Calculated properties

Compound; Space group; System; expt.; Method; Mean atomic volume [Å3/atom]
LiYTi2O6; R3; +1% uniaxial strain along [11-20]; -; HSE; 11
ScCoCuSn; F-43m; -; -; LAK; 16
AlTi4N3; P6_3/mmc, hexagonal; +1% biaxial strain in the (10-10) plane; unstrained AlTi4N3 (P63/mmc): volume = 11.33 Å³/atom (diffraction); r²SCAN; 11
Ta2NiAs; P21/m; +1% biaxial strain in the (100) plane; -; MACE-MPA-0 (machine-learned potential); 15
PbPdS; Pca2_1, orthorhombic; -; -; r²SCAN; 21
α-Zn3P2; P4_2/nmc, tetragonal; -2% biaxial strain in the (001) plane; unstrained Zn3P2 (P42/nmc): volume = 18.59 Å³/atom (diffraction); PET-OMAD-S+D3(BJ) (machine-learned potential); 17
Heusler AlCo2Ta; -; -1% biaxial strain in the (110) plane; -; MACE-MPA-0 (machine-learned potential); 13
ScTe; P6_3/mmc, hexagonal; -0.75% biaxial strain in the (10-10) plane; unstrained ScTe (P63/mmc): volume = 24.71 Å³/atom (293 K, diffraction); HSE; 25
bromoform (CHBr3); P6_3, hexagonal; at 2 GPa; -; DFT-LDA; 18
AlMo4GeC2; P-6m2, hexagonal; +2.4% biaxial strain in the (10-10) plane; -; HSE; 13
ordered In0.25Al0.75As; Amm2, orthorhombic; -; -; PET-OMat-S+D3(BJ) (machine-learned potential); 24
AgPd4; R-3m, rhombohedral; +2% uniaxial strain along [11-20]; -; PET-OMAD-S (machine-learned potential); 15
GaNb4C2; R-3m, rhombohedral; +1% uniaxial strain along [11-20]; -; PET-MAD-S 1.6 (machine-learned potential); 14
Mo2V7; C2/m, monoclinic; at 6 GPa; -; GGA-PBEsol; 13
NaAgGa2Se4; I-42m; -; -; HSE; 26
Pt3NbSe6Te2; P3m1, trigonal; -; -; rev-vdW-DF2; 22
Mo5Ta3; Imm2, orthorhombic; +1% biaxial strain in the (100) plane; -; EAM (force field); 17
Au2HgSiS2Se2; Fmm2; -; -; HSE; 24
PdPt7; Fm-3m, cubic; +1.5% biaxial strain in the (001) plane; -; PET-MAD-S 1.6 (machine-learned potential); 15
PtRuIr2Ca4N4; Fmmm, orthorhombic; -; -; GGA-PBEsol; 16
TaZrHf2S8; P3m1, trigonal; at 8 GPa; -; r2SCAN+D3(BJ); 19
Au4NbMg3; P4/mmm, tetragonal; -; -; OFR2; 17
C28H14Cl2N4; P-1; -; volume = 11.19 Å³/atom (274 K, diffraction); r2SCAN+D3(BJ); 11
Mo2W; P-1, triclinic; -; -; r²SCAN; 16